DFT results

crystal; symmetry; case; theory; mean atomic volume [Å3/atom]; expt.
rhombohedral antimony selenide; -; -; LDA; 25.4; Sb2Se3 (Pnma): volume = 26.92 Å³/atom (diffraction)
TiSnSe4; No. 74; ε_biax = -0.75% in the (001) plane; PET-MAD-S 1.6 (machine-learned potential); 24.7; -